PET-OMat-S (machine-learned potential) gives In2Ni12VTa (I4/mmm) a mean atomic volume of 12.3 A^3/atom.

HSE06 predicts that LuGaH4F2 (I4/mmm) (remark: doubtful: it includes the strain energy of another functional's geometry) has a formation energy per atom of -1.19 eV per atom.

BEEF-vdW predicts that SnSi7C2Ge6 (R3m) (-0.8% biaxial strain in the (0001) plane) has a mean atomic volume of 19.6 A^3/atom.

PBEsol predicts that Ru2Ge (P63/mmc) (on the lattice of Co2Ge) has an average nearest-neighbor distance ⟨d_NN⟩ of 2.338 angstrom and a first-shell ⟨d⟩ at the Ru site of 2.530 angstrom.

PBEsol predicts that GaVMoC (P-3m1) (remark: without LO-TO splitting) has a highest Γ-point phonon frequency of 700 cm⁻¹.

PBEsol predicts that W5AlTa4 (P4/mmm) (-1.2% biaxial strain in the (100) plane) has a DOS near E_F (about ±0.2 eV) of 0.690 states/eV per atom, a total energy per atom referenced to zero strain of 5.529 meV per atom and an average in-plane stress (tensile positive) of -4.786 GPa.

PBEsol predicts that LiTiPb2O6 (R3) (-1.5% uniaxial strain along [1-100]) has a DOS near E_F (about ±0.2 eV) of 0.283 states/eV per atom, a total energy per atom referenced to zero strain of 1.340 meV per atom and an axial stress under uniaxial loading (tensile positive) of -2.085 GPa.

r2SCAN gives AlRb3F6 (I4/mmm) (on the lattice of Cs3AlF6) (remark: doubtful) a hole effective mass m_h* harmonically averaged over directions of 7.055 m₀.

HISS gives Mn2SnGe (I4mm) (+3% biaxial strain in the (001) plane, other dimensions held) (remark: doubtful: the cells may be in different spin or electronic states, so their differences needn't come from the stated change) a DOS near E_F (about ±0.2 eV) of 0.169 states/eV per atom, an average v_F of 3.321 10⁵ m/s, a total energy per atom referenced to zero strain of -10.71 meV per atom and an average in-plane stress (tensile positive) of 6.188 GPa.

MACE-MPA-0 (machine-learned potential) predicts that PtMo3S4Te4 (R3m) has a min. optical phonon freq. at Γ (imag. as negative) of 58.31 cm⁻¹.

PET-MAD-S 1.6 (machine-learned potential) predicts that Ge3ZnS4 (R-3m) has a mean atomic volume of 18.9 A^3/atom.

MACE-MPA-0 (machine-learned potential) predicts that Sn2CrHf6 (P-62m) has a VRH shear modulus G of 49.73 GPa, an E_VRH of 128.5 GPa, a C11 of 163.8 GPa, a C12 of 68.36 GPa, a C13 of 83.75 GPa and a C33 of 128.8 GPa.

HSE06 gives AlAg2BaTe4 (I-42m) (on the lattice of BaAg2AlSe4) a DOS near E_F (about ±0.2 eV) of 0.259 states/eV per atom.

LDA predicts that CdHgSTe (P3m1) (+0.5% biaxial strain in the (11-20) plane) (remark: without LO-TO splitting) has a highest Γ-point phonon frequency of 251 cm⁻¹.

r2SCAN predicts that W5Ta2 (R-3m) has a mean atomic volume of 16.4 A^3/atom.

r2SCAN gives Zn3MgSTe3 (R3m) a formation energy per atom of -0.71 eV per atom.

PBEsol gives neptunium dodecaboride (NpB12) (Fm-3m) a spin polarization near the Fermi level of 48.32 %.

vdW-DF-cx predicts that CdAg4La5 (P4/mmm) (+2% biaxial strain in the (001) plane, other dimensions held) has a calculated bandgap of 0.00 eV.

HISS gives LuGa3 (Pm-3m) (on the lattice of UGa3) a calculated bandgap of 0.00 eV. In experiments on unstrained LuGa3 (Pm-3m), the band gap is 0 eV (a metal, no gap).

HSE06 predicts that GaYH6 (Fm-3m) has a calculated E_g (direct) of 4.082 eV, a VRH shear modulus G of 21.68 GPa, an E_VRH of 56.33 GPa, a C11 of 110.8 GPa, a C12 of 14.66 GPa and a C44 of 11.88 GPa.

vdW-DF-cx predicts that V5Mn4Cu (P4/mmm) (at 9 GPa) has a DOS near E_F (about ±0.2 eV) of 0.541 states/eV per atom.

PBEsol gives Ga3PdPt2LaCa2 (Amm2) (at 6 GPa) a DOS near E_F (about ±0.2 eV) of 0.535 states/eV per atom.

PBEsol predicts that Mn2Ir7 (P-31m) (remark: not the ground state) has a DOS near E_F (about ±0.2 eV) of 0.991 states/eV per atom, a spin polarization near the Fermi level of 5.16 % and a maximum spin magnetic moment on a single atom of 1.651 μ_B.

SevenNet-0 (machine-learned potential) gives cotunnite hafnia (Pnma) (-1.5% biaxial strain in the (001) plane) a mean atomic volume of 9.9 A^3/atom. As measured, unstrained HfO2 (P21/c) has a volume of 11.53 Å³/atom (diffraction).

GW (G₀W₀@r2SCAN) gives ZnPbTe2 (R3m) (-1% biaxial strain in the (0001) plane) a calculated bandgap of 1.26 eV.

LDA gives MgCd2HgS4 (P3m1) a hole effective mass m_h* harmonically averaged over directions of 0.302 m₀.

rVV10 gives C6H9BrN2Se2 (C2/c) a mean atomic volume of 12.0 A^3/atom.

HSE06 predicts that CdNi5P (P4/mmm) (on the lattice of Ni5InP) has a calculated bandgap of 0.00 eV.

PBEsol+DMFT gives Co2CrGe (P4/mmm) (+1.6% biaxial strain in the (110) plane, other dimensions held) a largest paramagnetic-state d-shell local moment at long times of 3.083 μ_B and a maximum short-time (τ = 0) d-shell moment of 3.424 μ_B.

PET-MAD-S 1.6+D3(BJ) (machine-learned potential) gives ZnMgSrF6 (P312) (+0.5% biaxial strain in the (0001) plane) a mean atomic volume of 13.8 A^3/atom.

PET-OMat-S (machine-learned potential) gives Ru3V5 (P4/mmm) (+1.5% biaxial strain in the (001) plane) a mean atomic volume of 13.7 A^3/atom.

PBEsol gives Be2SnCdTe4 (C2) an average distance from the Be site to its 4 nearest neighbors of 2.440 angstrom.